Simulation summary

DFT (PBEsol) gives Au2Cr3V3 in R32, no. 155 ((1,1) superlattice) (remark: doubtful) an electronic density of states near the Fermi level (within about 0.4 eV) of 1.327 states/eV per atom and a maximum spin magnetic moment on a single atom of 0.675 μ_B.

SOGGA gives L10 IrTa a V/N of 15.5 Å³/atom. As measured, IrTa (Pmma) has a volume of 15.47 Å³/atom (diffraction).

hybrid DFT (HSE06) gives SnPbCdZnRb4 in Cm, no. 8 a theoretical energy gap of 0.59 eV.

DFT (r2SCAN) gives Si2SnGe in P-4m2, no. 115 ((1,1) superlattice) a V/N of 24.2 Å³/atom.

DFT (PBEsol) gives GaFeMnMo in F-43m, no. 216 (remark: doubtful) a refractive index n (λ = 589 nm) of 5.989, an extinction coefficient at 589 nm of 4.371 and an extinction coefficient at 193 nm of 2.058.

MACE-MPA-0 (machine-learned potential) gives Co3Cu in Imm2 a Hill-averaged shear modulus G_H of 77.05 GPa, a VRH Young's modulus of 202.1 GPa, a highest phonon frequency at q = 0 for the cell used in the calculation of 263.7 1/cm, a VRH Poisson's ratio of 0.312, a speed of sound (longitudinal, polycrystalline) of 5.610 km s⁻¹ and a polycrystalline transverse sound velocity of 2.934 km s⁻¹.

DFT (r2SCAN) predicts that AuPdV in Pmmn, no. 59 ((2,2) superlattice) has an electronic density of states near the Fermi level (within about 0.4 eV) of 0.798 states/eV per atom.

MACE-MPA-0 (machine-learned potential) gives NiCoIr2Cr2 in Pm, no. 6 ((1,1) superlattice) a K_0 of 245 GPa.

PBEsol+SOC predicts that LaRbS2 in R-3m, no. 166 has an electron effective mass m* of 0.64 m₀.

DFT (r2SCAN) predicts that Ir2SrB2 in Fddd, no. 70 has a theoretical energy gap of 0.00 eV.

hybrid DFT (HSE06) gives GdCu2 in Imma an electronic density of states near the Fermi level (within about 0.4 eV) of 0.545 states/eV per atom, a spin polarisation of the electronic states near the Fermi level of 14.40 % and a maximum spin magnetic moment on a single atom of 7.204 μ_B.

DFT (r2SCAN) gives Cd2MgCaSrBaSb2As2 in Cm, no. 8 ((1,1) superlattice) a ΔE_f of -0.94 eV/atom.